Calculated properties

crystal	space group	system	measured	functional	remark	result
Au1 Cl4 Ga1	I$\bar{4}$, tetragonal	-	-	PET-MAD-S 1.6 (machine-learned potential)	doubtful: it relaxed to a cell whose proportions differ from the given one's by over 8%	min. optical phonon freq. at Γ (imag. as negative) -65.03 cm⁻¹
Pt3Ag5	P4/mmm	-	-	rMS-RPBEl	-	volume per atom 16.2 Å^3/atom
A15 Ta$_3$Au	-	-2.4% strain applied along the [110] axis	unstrained Ta3Au (Pm-3n): volume 17.78 Å³/atom (diffraction)	r2SCAN meta-GGA	-	volume per atom 17.6 Å^3/atom
rhombohedral perovskite LaAlO$_3$	-	+1.2% shear, axes [1$\bar{1}$00] and [11$\bar{2}$0]	-	r2SCAN meta-GGA	-	E$_{strain}$ 0.473 meV per atom; shear stress σ$_s$ 1.356 GPa
InPbSb	P63mc	-1.5% biaxial strain in the (0001) plane	-	r2SCAN meta-GGA	-	perpendicular strain ε$_⊥$ along the (0001) normal 1.223 %
Ag3 Au4 Mn2	C2/m, monoclinic	-	-	DFT-LDA	doubtful: it includes the strain energy of another functional's geometry	heat of formation 0.14 eV atom⁻¹
L12 TiPd$_3$	-	ε$_{biax}$ = +1.2% in the (111) plane	-	GGA-PBEsol	-	min. optical phonon freq. at Γ (imag. as negative) 133.8 cm⁻¹
Cd1 Ru3 Ta8	P4/mmm, tetragonal	-	-	BEEF-vdW	-	volume per atom 17.5 Å^3/atom